Within GGA-PBEsol, CoAlO3(11-20) (R-3) (7.2 Å thin film) is found to have an electron affinity of 5.78 eV.
TaNbSe3(010) (P2_1/m) (3.4 Å thin film) was studied in GGA-PBE, where its work function equals 4.61 eV.
Within r²SCAN, CsCl-type LuAu is found to have a volume of 21.6 Å³/atom. Experimentally, it has a volume of 21.35 Å³/atom (diffraction).
Within LDA+U, a two-dimensional (2D) nanosheet of iron oxychloride (FeOCl) (Pmmn) (1 monolayer) (remark: doubtful) is found to have an electron affinity of 6.03 eV.
Within DFT-LDA, the (11-20) surface of WMoN2 (P3m1) (7.0 Å film) is found to have a work function of 4.71 eV.
Zr2CN (R-3m) was studied in WC, where its density of states within about 0.2 eV of the Fermi level equals 0.253 states/eV per atom and its mean Fermi velocity equals 8.156 10⁵ m/s.
ScNbPTe2 (R3m) was studied in PBE+D3(BJ), where its formation energy equals -0.91 eV/atom.
Within r2SCAN+rVV10, MgSn4GeO6 (Pmm2) is found to have a lattice constant a of 3.798 Å, a lattice constant b of 11.10 Å and a lattice constant c of 4.711 Å.
Within GGA-PBE, TiTaWMo(010) (Cmm2) (4.5 Å thin film) is found to have a work function of 4.30 eV.
A (110)-oriented slab of cesium hexabromoplatinate (Cs2PtBr6) (~8 Å thick, indexed on the ordered crystal's axes) was studied in GGA-PBE, where its ionization potential equals 6.36 eV.
Within DFT-LDA, PbZrS3 (Pnma) is found to have a lattice constant a of 8.817 Å, a lattice constant b of 3.715 Å, a lattice constant c of 13.58 Å, a density of 5.892 g/cm³, a mean distance to the nearest neighbour of 2.552 Å and a mean distance from Zr to its 6 nearest neighbours of 2.533 Å. When it is measured, a = 9.013, b = 3.766, c = 13.924 Å (diffraction, on the paper's own axes).
The V_Nb[0] defect in ordered Ta0.5Nb0.5Co2 (F-43m) (24 atoms per supercell) was studied in GGA-PBEsol (remark: doubtful), where its net spin moment of the cell equals 4.769 μB and its largest spin moment on one atom equals 0.395 μB.
Within GGA-PBEsol, the (10-10) surface of SiC (P63/mmc) (7.4 Å film) is found to have a surface energy of 3.24 J/m2. Experimentally, SiC (hexagonal, P63mc) has a mean surface energy of 3 J/m².
Y2BiO2(101) (I4/mmm) (3.7 Å thin film) was studied in r²SCAN, where its work function equals 3.52 eV.
The Br_S defect in Cs2CrS2 (Ibam) (12.5% Br doping) was studied in GGA-PBE, where its density of states within about 0.4 eV of the Fermi level equals 0.341 states/eV per atom, its spin polarisation near the Fermi level equals 99.05 %, its net spin moment of the cell equals 17 μB and its largest spin moment on one atom equals 4.052 μB.
Within r²SCAN, the Sn_As defect (4-fold site) in YCuAs2 (P4/nmm) (1-in-16 replacement) (remark: doubtful: it includes the strain energy of another functional's geometry) is found to have a substitution energy of 1.83 eV.
Within PET-OMAD-S (machine-learned potential), BeZnCdTe3 (Cc) is found to have a bulk modulus of 48 GPa.
Within GGA-PBE, a neutral Ta vacancy (site 1 of 2) in ZrTa4C5 (C2/m) (30-atom cell) is found to have a mean outward shift of the defect site's first shell of neighbours of 0.064 Å and a largest shift of a host atom of 0.114 Å.
CoAgCu (I4mm) was studied in DFT-LDA, where its density of states within about 0.2 eV of the Fermi level equals 1.087 states/eV per atom, its mean Fermi velocity equals 2.837 10⁵ m/s, its spin polarisation near the Fermi level equals -72.31 % and its largest spin moment on one atom equals 1.480 μB.
RuIr(001) (Pmmn) (9.5 Å thin film) was studied in GGA-PBE, where its surface energy equals 3.50 J/m2.
Within PET-MAD-S 1.6 (machine-learned potential), the Ta_Ti defect (site 3 of 3) in VTi3Si4 (Pmmm) (1-in-12 replacement) is found to have a substitution energy of 0.76 eV.
Within GGA-PBEsol, Li2SnN2 (P-3m1) is found to have a lattice constant a of 3.257 Å and a lattice constant c of 5.441 Å.
fcc platinum was studied in AM05, where its density of states within about 0.4 eV of the Fermi level equals 1.491 states/eV per atom.
Within GGA-PBEsol, a two-dimensional (2D) nanosheet of AlGa7Te2Se2S4 (remark: doubtful: it includes the strain energy of another functional's geometry) is found to have an energy of mixing from Al4TeSeS2 and Ga4TeSeS2 as such sheets of 5.203 meV/atom.
Li2AuGa(110) (F-43m) (8.7 Å thin film) was studied in GGA-PBEsol, where its density of states within about 0.2 eV of the Fermi level equals 0.293 states/eV per atom.
C substituting for Ge (next to 1 Si and 3 Sn) in SnSiGe2 (R3m) (25% C) was studied in LAK, where its density of states within about 0.4 eV of the Fermi level equals 0.076 states/eV per atom.
Within GGA-PBE, Heusler Co2MnGa(110) (Fm-3m) (8.1 Å thin film) is found to have a mean distance to the nearest neighbour of 2.436 Å, a distance between the film's outermost nuclei of 6.351 Å and a shortest distance between two atoms of 2.393 Å.
Within PBEsol+D3, AlB2N3(100) (I-4m2) (8.1 Å thin film) is found to have an ionization potential of 5.42 eV.
Within r2SCAN+rVV10, tantalum ditelluride (TaTe2) (P6_3/mmc) is found to have a density of states within about 0.4 eV of the Fermi level of 0.633 states/eV per atom.
ordered Cd0.6Hg0.4S (R3m) was studied in r2SCAN+D4, where its computed widest gap near the Fermi level equals 0.650 eV and its computed gap between filled and empty levels equals 0.650 eV.
Within PBE+D3(BJ), a two-dimensional (2D) nanosheet of orthorhombic silver(II) fluoride (1 monolayer) is found to have a density of states within about 0.2 eV of the Fermi level of 0.819 states/eV per atom.
Within GGA-PBEsol, the (100) surface of pyrolusite (manganese dioxide) (8.9 Å thin film) (remark: not the ground state) is found to have a density of states within about 0.2 eV of the Fermi level of 0.297 states/eV per atom, a spin polarisation near the Fermi level of 97.73 % and a largest spin moment on one atom of 2.817 μB.